trigonal Al5BN6 (P31m), +1% uniaxial strain along [0001] by r²SCAN => ΔE vs. the undeformed cell 1.057 meV/atom, σ (uniaxial, tension positive) 3.824 GPa
monoclinic AgCuGa2Te3S (Cm), -1.5% biaxial strain in the (001) plane by r²SCAN+SOC => volume 26.1 A^3/atom
tetragonal MgZn4Te4S (I-4) by PET-MAD-S 1.6 (machine-learned potential) (remark: without LO-TO splitting) => highest Γ-point phonon frequency 280 cm⁻¹
zircon lutetium vanadate, -1% uniaxial strain along [110] by PBEsol (remark: without LO-TO splitting) => highest Γ-point phonon frequency 908 cm⁻¹; vs experiment: unstrained LuVO4 (I41/amd): highest zone-centre phonon = 901 cm⁻¹ (Raman)
F (C2/m), at 4.5 GPa by HSE06+D3 => volume 11.7 A^3/atom
Li2Au2TiS4 (I-42m) by PBEsol => ΔEf -0.88 eV atom⁻¹
Cu2Pt3 (P-3m1) by r²SCAN => average DOS within approximately ±0.2 eV of the Fermi level 1.294 states/eV per atom, polarization-averaged intraband plasma energy 5.581 eV, ab-plane unscreened plasma frequency 5.378 eV, ħω_p,c 5.966 eV, ρ × λ (directional average) 7.433 10⁻¹⁶ Ω m², ab-plane ρ × λ 7.946 10⁻¹⁶ Ω m²
monoclinic PbTaNbO6 (Cm) by rVV10 (remark: doubtful: it includes the strain energy of another functional's geometry) => ΔEf -2.59 eV atom⁻¹
Rb2NaLi3H6 (C2) by r²SCAN => CBM effective mass 0.54 m_e
γ-CuBr (F-43m), at 2 GPa by GFN1-xTB (tight binding) => volume 23.6 A^3/atom; vs experiment: CuBr (F-43m) at ambient pressure: volume = 23.09 Å³/atom (diffraction)
Cs2Cu2SSe (Amm2) by PBEsol => ΔEf -0.73 eV atom⁻¹
Fr2Na3I3Cl2 (Cm) by PBEsol => volume 37.6 A^3/atom